Task: estimate the MACE-MPA-0+D3(BJ) (machine-learned potential) result for RbInZr2O6 (rubidium indium zirconium oxide) (space group I-42m, no. 121) (remark: without LO-TO splitting).
Answer: top zone-centre optical mode 744 cm⁻¹

Q: What does DFT (PBEsol) give for rhombohedral KO3I (space group R3m) (remark: without LO-TO splitting)?
A: The top zone-centre optical mode is 688 cm⁻¹.

Q: What does PET-OMAD-S (machine-learned potential) give for zinc-blende GaP (space group F-43m, no. 216) (remark: without LO-TO splitting)?
A: The top zone-centre optical mode is 347 cm⁻¹.
Experimentally, GaP (F-43m) has a highest zone-centre phonon of 367 cm⁻¹ (zinc blende, Raman spectroscopy).

Task: estimate the MACE-MPA-0 (machine-learned potential) result for alpha-Ti (-0.5% biaxial strain in the (0001) plane) (remark: without LO-TO splitting).
Answer: top zone-centre optical mode 118 cm⁻¹

Task: estimate the PET-OMat-S (machine-learned potential) result for C15 ScAl2 (space group Fd-3m, no. 227) (remark: without LO-TO splitting).
Answer: top zone-centre optical mode 460 cm⁻¹

Q: What does DFT-LDA give for InS (indium sulfide) (space group R3m, no. 160) (on the lattice of InSe) (remark: without LO-TO splitting)?
A: The top zone-centre optical mode is 267 cm⁻¹.
Experimentally, unstrained InS (Pnnm) has a highest zone-centre phonon of 317.6 cm⁻¹ (single crystal, 300 K, Raman scattering).

Task: estimate the PET-MAD-S 1.6 (machine-learned potential) result for PbSi5C6 (space group P3m1) (remark: without LO-TO splitting).
Answer: top zone-centre optical mode 900 cm⁻¹

Q: What does MACE-MPA-0 (machine-learned potential) give for GaIn2Sb2As (space group P3m1, no. 156) (remark: without LO-TO splitting)?
A: The top zone-centre optical mode is 200 cm⁻¹.